Computed values

DFT (PBE) run on NiCoLa2Se6 (space group R-3), +1.5% shear strain between [1-100] and [0001] finished: DOS within ~0.2 eV of EF = 0.591 states/eV per atom, spin polarisation in the vicinity of the Fermi level = -13.16 %, maximum local spin moment = 0.391 Bohr magnetons, strain-induced change in total energy = 0.229 meV per atom, shearing stress = 0.228 GPa
DFT (PBE) run on Hg6ZrMg (space group P-6m2) finished: DOS within ~0.2 eV of EF = 0.513 states/eV per atom
PW91 run on MnP-type PdGe (space group Pnma) finished: DOS within ~0.2 eV of EF = 0.279 states/eV per atom
r2SCAN meta-GGA run on AuNiMn2Sb2 (space group R3m) finished: DOS within ~0.2 eV of EF = 0.173 states/eV per atom, spin polarisation in the vicinity of the Fermi level = 88.33 %, maximum local spin moment = 4.190 Bohr magnetons
WC run on AlInO3 (space group Pm-3m) finished: DOS within ~0.2 eV of EF = 0.264 states/eV per atom
rev-vdW-DF2 run on α-Sn (space group Fd-3m) finished: DOS within ~0.2 eV of EF = 0.086 states/eV per atom, modulus of rigidity (Hill average) = 20.31 GPa, VRH Young's modulus = 51.72 GPa, C11 = 56.67 GPa, C12 = 28.74 GPa, C44 = 26.10 GPa; vs measured: C11 = 69 GPa (semiconducting form), C12 = 29 GPa (diamond), C44 = 32 GPa (inelastic neutron scattering data); Sn (I41/amd): shear modulus = 19 GPa (single crystal), Young's modulus = 50 GPa (293 K, annealed)
DFT (PBE) run on TiN (space group P63/mmc), on the lattice of ZrN finished: DOS within ~0.2 eV of EF = 0.486 states/eV per atom
DFT (PBEsol) run on Hf7Sr (space group Pmm2), +1.5% biaxial strain in the (001) plane finished: DOS within ~0.2 eV of EF = 0.881 states/eV per atom, strain-induced change in total energy = 5.296 meV per atom, avg. in-plane stress (+ = tension) = 2.526 GPa
r2SCAN meta-GGA run on VNb4C5 (space group R-3m), +2% biaxial strain in the (11-20) plane finished: DOS within ~0.2 eV of EF = 0.413 states/eV per atom
rev-vdW-DF2 run on Pt3S2Se4 (space group P3m1), +1.5% biaxial strain in the (0001) plane (remark: doubtful) finished: DOS within ~0.2 eV of EF = 0.185 states/eV per atom
DFT (PBEsol) run on Ta2VN3 (space group P-3m1), at 1.5 GPa finished: DOS within ~0.2 eV of EF = 0.570 states/eV per atom
TPSS run on manganese telluride (space group P6_3/mmc), +1% uniaxial strain along [11-20] (remark: not the ground state) finished: DOS within ~0.2 eV of EF = 0.834 states/eV per atom, average electron speed at the Fermi level = 3.781 10⁵ m/s, spin polarisation in the vicinity of the Fermi level = -27.64 %, maximum local spin moment = 3.692 Bohr magnetons; vs measured: MnTe (P63/mmc): ordered moment = 4.62 μB (for Mn, at 2 K, by neutron diffraction, on a single crystal)